CdZn<sub>3</sub>Se<sub>2</sub>Te<sub>2</sub> (space group Pm, no. 6) | Stillinger-Weber (force field) | mean atomic volume: 27 Å^3/atom
ordered SnS<sub>1.5</sub>Se<sub>0.5</sub> (space group Cm, no. 8), Cm order | PBE+D3(BJ) | mean atomic volume: 23 Å^3/atom
GeSi<sub>2</sub> (space group Cm, no. 8), -0.75% uniaxial strain along [001] | PET-OMat-S (machine-learned potential) | mean atomic volume: 21 Å^3/atom
Fe<sub>8</sub>CuNi<sub>3</sub> (space group P-3m1, no. 164) | SevenNet-0 (machine-learned potential) | mean atomic volume: 12 Å^3/atom
Nd<sub>2</sub>PdO<sub>4</sub> (space group I4/mmm, no. 139) | DFT-PBEsol | mean atomic volume: 13 Å^3/atom
CoFe (space group C2/m, no. 12), +4.5% uniaxial strain along [010] | EAM (force field) | mean atomic volume: 12 Å^3/atom [experimental value: unstrained CoFe (Pm-3m): volume = 11.66 Å³/atom (diffraction)]
Mn<sub>2</sub>AuIn (space group P4/mmm, no. 123) | DFT (LDA) | mean atomic volume: 15 Å^3/atom
ordered Ge<sub>0.75</sub>Si<sub>0.25</sub> (space group P3m1, no. 156), -1% uniaxial strain along [0001] | Tersoff (force field) | mean atomic volume: 22 Å^3/atom
Ni8SiGe3 (space group P-6m2), at 12 GPa | DFT-PBE | mean atomic volume: 11 Å^3/atom
CdFeBO<sub>4</sub> (space group Pnma, no. 62) | PBE+U | mean atomic volume: 11 Å^3/atom
Ga2NP (space group P-6m2) | PET-OMAD-S+D3(BJ) (machine-learned potential) (remark: doubtful: it relaxed to a cell whose proportions differ from the given one's by over 8%) | mean atomic volume: 16 Å^3/atom
Cu<sub>2</sub>NiSe<sub>3</sub> (space group P-6m2, no. 187), at 4.5 GPa | SevenNet-l3i5 (machine-learned potential) | mean atomic volume: 19 Å^3/atom
digallium pentatelluride (space group I4/m, no. 87) | PET-MAD-S 1.6 (machine-learned potential) | mean atomic volume: 32 Å^3/atom
titanium dioxide-II (space group Pbcn, no. 60), +1% uniaxial strain along [001] | DFT-r2SCAN | mean atomic volume: 10 Å^3/atom [experimental value: unstrained TiO2 (P42/mnm): volume = 10.40 Å³/atom (diffraction)]
PdRuCo<sub>8</sub> (space group P2/m, no. 10) | MACE-MPA-0 (machine-learned potential) | mean atomic volume: 12 Å^3/atom
HfTaNbN<sub>3</sub> (space group P3m1, no. 156) | PET-OMat-S (machine-learned potential) | mean atomic volume: 11 Å^3/atom
TaNbC (space group P3m1, no. 156), -1.5% biaxial strain in the (0001) plane | PET-MAD-S 1.6 (machine-learned potential) | mean atomic volume: 14 Å^3/atom
SrSnHf<sub>2</sub>O<sub>6</sub> (space group P4/mmm, no. 123), at 4 GPa | DFT-PBEsol | mean atomic volume: 13 Å^3/atom
ScIn<sub>2</sub>AlO<sub>6</sub> (space group Cm, no. 8) | SevenNet-0+D3(BJ) (machine-learned potential) | mean atomic volume: 12 Å^3/atom
ZrRuSi<sub>2</sub> (space group Pmc2<sub>1</sub>, no. 26) | DFT-PBEsol | mean atomic volume: 16 Å^3/atom
Pb<sub>2</sub>BiVO<sub>6</sub> (space group P4/mmm, no. 123), at 6 GPa | PET-OMat-S (machine-learned potential) (remark: not the ground state) | mean atomic volume: 14 Å^3/atom [experimental value: Pb2BiVO6 (Pc) at ambient pressure: volume = 16.36 Å³/atom (diffraction)]
CoNiPI (space group P3m1, no. 156) | DFT (LDA) | mean atomic volume: 19 Å^3/atom
CoZn<sub>5</sub>O<sub>6</sub> (space group P3m1, no. 156) | DFT-PBEsol | mean atomic volume: 12 Å^3/atom
NbSiC2 (space group R3m), -1.5% uniaxial strain along [1-100] | PET-OMAD-S (machine-learned potential) | mean atomic volume: 12 Å^3/atom
Cd<sub>7</sub>S<sub>3</sub>Se<sub>2</sub>Te<sub>2</sub> (space group Imm2, no. 44), -0.5% biaxial strain in the (010) plane | SevenNet-l3i5 (machine-learned potential) | mean atomic volume: 30 Å^3/atom
Ag<sub>2</sub>MgHgAs<sub>2</sub>S<sub>6</sub> (space group P1, no. 1), +1.5% uniaxial strain along [100] | DFT-PBEsol | mean atomic volume: 21 Å^3/atom
ZnSiSb<sub>2</sub> (space group P3m1, no. 156) | SevenNet-0 (machine-learned potential) | mean atomic volume: 29 Å^3/atom
HfSiC<sub>2</sub> (space group P6<sub>3</sub>mc, no. 186), at 5 GPa | WC | mean atomic volume: 13 Å^3/atom
HfZr<sub>2</sub>SiO<sub>8</sub> (space group Pmmm, no. 47) | DFT-PBEsol | mean atomic volume: 12 Å^3/atom
yttrium tantalate (space group I-4m2, no. 119), +2.4% biaxial strain in the (001) plane | MACE-MPA-0+D3(BJ) (machine-learned potential) | mean atomic volume: 15 Å^3/atom [experimental value: unstrained YTaO4 (P2/c): volume = 12.21 Å³/atom (diffraction)]
AgCu<sub>2</sub>Al (space group R-3m, no. 166), at 4.5 GPa | SevenNet-l3i5 (machine-learned potential) | mean atomic volume: 14 Å^3/atom
Ti<sub>2</sub>InN (space group P6<sub>3</sub>/mmc, no. 194), at 3 GPa | DFT-PBEsol | mean atomic volume: 14 Å^3/atom